{"formula": "Fe4CuPd2Ni", "sg": "P4/mmm", "xc": "r2SCAN", "net magnetization [μB/atom]": 1.6}
{"formula": "cubic NbFe2 intermetallic", "sg": "Fd-3m", "case": "ferromagnetic configuration", "xc": "LAK", "remark": "doubtful: it includes the strain energy of another functional's geometry", "enthalpy of formation [eV atom⁻¹]": 0.3, "observed": "NbFe2 (P63/mmc): formation enthalpy = -14.7 kcal/mol, or -0.212 eV/atom (298 K)"}
{"formula": "tetragonal BaSrTiS4 (barium strontium titanium sulfide)", "sg": "I4mm", "case": "in the unit cell of BaSrZrS4", "xc": "B3PW91", "computed electronic band gap [eV]": 1.1}
{"formula": "trigonal Pt2PdSe6 (platinum palladium selenide)", "sg": "P-31c", "xc": "TPSS", "remark": "doubtful: it includes the strain energy of another functional's geometry", "total energy minus that of the P-31m configuration in which 67% of pairs are unlike [meV atom⁻¹]": 3.025}
{"formula": "Mn6IrCo", "sg": "P4/mmm", "xc": "LDA", "density of electronic states g(E) within roughly 0.2 eV on either side of the Fermi level [states/eV per atom]": 1.352}
{"formula": "triclinic Cs2PbO2 (cesium lead oxide)", "sg": "P-1", "xc": "r2SCAN", "enthalpy of formation [eV atom⁻¹]": -1.4}
{"formula": "Ba6Ni5O15", "sg": "R32", "case": "at 9 GPa", "xc": "r2SCAN", "lattice parameter a [Å]": 9.670, "c lattice constant [Å]": 12.52, "ρ [g/cm3]": 6.673, "average nearest-neighbor distance ⟨d_NN⟩ [Å]": 2.004, "maximum first-shell Ba–neighbour separation r_max [Å]": 2.937, "ΔV/V [%]": -6.817, "observed": "Ba6Ni5O15 (R32) at ambient pressure: a = 9.889, c = 12.867 Å"}
{"formula": "orthorhombic HfCuGa2 intermetallic", "sg": "Cmcm", "xc": "PBEsol", "lowest zone-center optical phonon frequency (negative if imaginary) [cm-1]": 83.20}
{"formula": "tetragonal Ga2AuPSe2", "sg": "I-4m2", "xc": "TASK", "computed electronic band gap [eV]": 0.6}
{"formula": "rhombohedral RuMoN2 (ruthenium molybdenum nitride)", "sg": "R-3m", "xc": "MACE-MPA-0 (machine-learned potential)", "lowest zone-center optical phonon frequency (negative if imaginary) [cm-1]": -327.1}
{"formula": "triclinic Cu4Ca4TeSSe4", "sg": "P-1", "xc": "PBEsol", "harmonic mean of the directional hole effective masses [m₀]": 0.325}
{"formula": "trigonal PbFe2F6 (lead iron fluoride)", "sg": "P-31m", "xc": "WC", "density of electronic states g(E) within roughly 0.2 eV on either side of the Fermi level [states/eV per atom]": 0.919, "spin polarisation in the vicinity of the Fermi level [%]": -100, "largest local spin magnetic moment μ_spin [μ_B]": 3.662}
{"formula": "tetragonal CdHfF6 (cadmium hafnium fluoride)", "sg": "P4/mmm", "case": "ordered, space group P4/mmm, 67% unlike pairs", "xc": "HSE06", "median photon energy of the optical transitions [eV]": 14.36}
{"formula": "trigonal Ga8P4As3Sb", "sg": "P3m1", "xc": "PET-OMAD-S (machine-learned potential)", "atomic volume [A^3/atom]": 22}
{"formula": "ScInTe2", "sg": "R-3m", "xc": "HSE06", "enthalpy of formation [eV atom⁻¹]": -1.0}
{"formula": "hexagonal IrGe (iridium germanide)", "sg": "P63/mmc", "xc": "RPA@r2SCAN", "enthalpy of formation [eV atom⁻¹]": -0.2, "observed": "IrGe (Pnma): formation enthalpy = -66.2 kJ/mol, or -0.343 eV per atom (by direct synthesis calorimetry)"}
{"formula": "tetragonal TaPd9Ga2 intermetallic", "sg": "I4/mmm", "case": "ordered, space group I4/mmm, 67% unlike pairs", "xc": "PET-OMat-S (machine-learned potential)", "atomic volume [A^3/atom]": 15}
{"formula": "Au2CdZn", "sg": "I4/mmm", "xc": "r2SCAN", "density of electronic states g(E) within roughly 0.2 eV on either side of the Fermi level [states/eV per atom]": 0.236, "average electron speed at the Fermi level [10⁵ m/s]": 15.09, "energy difference ΔE with respect to the P4/mmm phase [meV atom⁻¹]": 51.98}
{"formula": "tetragonal AlAg2BO4", "sg": "I-4", "xc": "AK13", "CBM effective mass [m₀]": 0.45}
{"formula": "orthorhombic HfCuSi (hafnium copper silicide)", "sg": "Pnma", "xc": "MS-B86bl", "remark": "doubtful: it includes the strain energy of another functional's geometry", "enthalpy of formation [eV atom⁻¹]": -0.6}
{"formula": "trigonal BaAgAlF6 (barium silver aluminum fluoride)", "sg": "P312", "xc": "PBEsol", "remark": "without LO-TO splitting", "ω_max(Γ) [cm-1]": 552}
{"formula": "hexagonal CmCl3", "sg": "P63/m", "case": "[11-20], [1-100] shear strain component = +3.6%", "xc": "PBEsol", "largest local spin magnetic moment μ_spin [μ_B]": 6.670, "energy relative to the unstrained structure [meV atom⁻¹]": 1.727, "shear stress σ_s [GPa]": 0.635}
{"formula": "Pt3Zn4", "sg": "R-3m", "xc": "OFR2", "atomic volume [A^3/atom]": 15}
{"formula": "monoclinic Cd6SSe2Te3", "sg": "Pm", "xc": "PET-OMAD-S (machine-learned potential)", "remark": "without LO-TO splitting", "ω_max(Γ) [cm-1]": 258}